{"compound": "Sr2SiO4", "space_group": "Fddd", "system": "NM calculation", "method": "r²SCAN", "mass density [g/cm3]": 4.20, "cohesive energy per atom [eV/atom]": 6.05, "measured": "Sr2SiO4 (phase not stated): density = 4.5 g/cm³"}
{"compound": "YPt2Si2", "space_group": "P4/nmm", "method": "r2SCAN, from the elastic constants", "polycrystalline longitudinal sound velocity [km/s]": 4.61, "vt (polycrystal) [km/s]": 1.97, "θD from the elastic constants Cij [K]": 253}
{"compound": "ReIr4Be4Si", "space_group": "R3m", "method": "r²SCAN", "magnetic moment [μ_B/atom]": 0.00}
{"compound": "LaI3", "space_group": "P-62m", "method": "r²SCAN", "V/N [Å3/atom]": 63.3}
{"compound": "CsAg3Se2", "space_group": "C2/m", "method": "r2SCAN+rVV10", "V/N [Å3/atom]": 25.6, "measured": "volume = 26.02 Å³/atom (diffraction)"}
{"compound": "Tl2PtSnS4", "space_group": "I4/mcm", "method": "HSE", "computed energy band gap [eV]": 1.02}
{"compound": "IrCuGe", "space_group": "Fdd2", "method": "r²SCAN", "V/N [Å3/atom]": 13.5}
{"compound": "Al2VO3(OH)3", "space_group": "Pnma", "method": "r2SCAN+U+rVV10", "remark": "the magnetic order is undecided", "magnetic moment [μ_B/atom]": 0.17}